Calculated properties

Experiment gives ZnS (P63mc) a volume of 19.81 Å³/atom (diffraction). r²SCAN gives rock-salt zinc sulfide (Fm-3m) a V/N of 16.2 Å3/atom.
GGA-PBEsol gives BaNiF6 (R-3) a V/N of 13.7 Å3/atom.
GGA-PBEsol predicts that Cd4S3Se (Pmm2) has a V/N of 25.5 Å3/atom.
GGA-PBEsol gives RbCdTlCl6 (P312) a V/N of 31.8 Å3/atom.
When TaIr (Pmma) is measured, the volume is 15.47 Å³/atom (diffraction). BEEF-vdW predicts that TaIr (Cmcm) has a V/N of 16.7 Å3/atom.
r²SCAN gives MgHgZnCdTe4 (Cm) (-2% biaxial strain in the (010) plane) a V/N of 32.6 Å3/atom.
In experiments on unstrained CdSe (P63mc), the volume is 28.05 Å³/atom (diffraction). PET-MAD-S 1.6 (machine-learned potential) predicts that zinc-blende cadmium selenide (+2% biaxial strain in the (110) plane) has a V/N of 29.4 Å3/atom.
GAM gives ZrGa7 (Fm-3m) a V/N of 17.5 Å3/atom.
Experiment gives CuCNS (Pbca) a volume of 16.53 Å³/atom (diffraction). GGA-PBEsol gives beta-CuCNS (P63mc) a V/N of 16.6 Å3/atom.
GGA-PBEsol gives CaPtAl3 (I4mm) a V/N of 19.4 Å3/atom.
r²SCAN gives AgAl5 (P4/mmm) a V/N of 16.1 Å3/atom.
HSE03 gives IrPS (P213) (+3.6% uniaxial strain along [001]) a V/N of 15.4 Å3/atom.
optB86b-vdW gives Zr3Ru (Immm) a V/N of 19.7 Å3/atom.
LDA predicts that MgYCuAsP (Cm) has a V/N of 18.8 Å3/atom.
GGA-PBEsol gives CsMgAs (P4/nmm) a V/N of 30.2 Å3/atom.
PET-OMat-S (machine-learned potential) predicts that Sr2Au2AsP (Amm2) has a V/N of 26.2 Å3/atom.
BEEF-vdW gives Ca2Pd4SiGeSb2 (Amm2) a V/N of 21.3 Å3/atom.
PBEsol+D3 predicts that iodine monobromide (IBr) (P21/c) has a V/N of 33.1 Å3/atom.
PBE0 predicts that Zn4S3Te (R3m) has a V/N of 22.0 Å3/atom.
PET-OMAD-S (machine-learned potential) predicts that NbRhSb (F-43m) has a V/N of 19.2 Å3/atom.
SOGGA11-X gives LaYV2O8 (I-4m2) a V/N of 14.3 Å3/atom.
r²SCAN gives AuPt2Zn (I-4m2) (-1% biaxial strain in the (001) plane) a V/N of 15.4 Å3/atom.
LDA predicts that Ba2SrNa (Pmmm) has a V/N of 47.8 Å3/atom.
PET-OMAD-S (machine-learned potential) gives KNaC2N2 (C2/c) a V/N of 18.7 Å3/atom.